Simulation summary

Li$_{2}$EuGeS$_{4}$ (I$\bar{4}$2m, tetragonal) was studied in PBE, where its volume equals 21 Å³ per atom. β-Ti$_{3}$Au (Pm$\bar{3}$n, cubic) was studied in BEEF-vdW, where its volume equals 17 Å³ per atom. When it is measured, the volume is 16.54 Å³/atom (diffraction). Within PET-MAD (a learned potential that was trained on r2SCAN), at its own relaxed structure and not DFT's, orthorhombic dimolybdenum carbide is found to have a volume of 12 Å³ per atom. FeB-type YPt was studied in BLYP, where its volume equals 23 Å³ per atom. NaCl-type calcium selenide was studied in r2SCAN-L, where its volume equals 26 Å³ per atom. aluminate sodalite Ca$_{4}$Al$_{6}$WO$_{16}$ (I$\bar{4}$3m, cubic) was studied in PBE+U, where its volume equals 16 Å³ per atom. In the lab, Ca4Al6WO16 (I-43m) shows a volume of 14.85 Å³/atom (diffraction). Within HSE06, NaAsS$_{2}$ (P2$_{1}$/c, monoclinic) is found to have a volume of 24 Å³ per atom. In experiments on it, the volume is 23.00 Å³/atom (diffraction). Within r2SCAN0, pyrochlore neodymium zirconate is found to have a volume of 14 Å³ per atom. When it is measured, the volume is 13.86 Å³/atom (diffraction). Within r2SCAN-L, paraelectric antimony sulfide iodide (Pnma, orthorhombic) is found to have a volume of 32 Å³ per atom. Measurements on SbSI (Pnma) find a volume of 29.49 Å³/atom (diffraction). Within revTPSS, L21 Co$_{2}$MnGe is found to have a volume of 11 Å³ per atom. Within LAK, K$_{3}$GdF$_{6}$ (P2$_{1}$/c, monoclinic) is found to have a volume of 19 Å³ per atom. Fe$_{2}$TiO$_{4}$ (iron orthotitanate) (Imma, orthorhombic) was studied in LAK, where its volume equals 11 Å³ per atom. In experiments on Fe2TiO4 (Fd-3m), the volume is 11.14 Å³/atom (diffraction). hcp cadmium metal was studied in PBE0, where its volume equals 22 Å³ per atom. Experiment gives it a volume of 21.59 Å³/atom (diffraction). Sr(OH)$_{2}$ (strontium hydroxide) (Pnma, orthorhombic) was studied in PBE0, where its volume equals 12 Å³ per atom. Within vdW-DF3-opt2, Zr$_{5}$Pb$_{3}$ (P6$_{3}$/mcm, hexagonal) is found to have a volume of 23 Å³ per atom. Measurements on it find a volume of 23.04 Å³/atom (diffraction). h-lutetium manganite (P6$_{3}$cm, hexagonal) was studied in HSE06, where its volume equals 12 Å³ per atom. When it is measured, the volume is 12.04 Å³/atom (diffraction).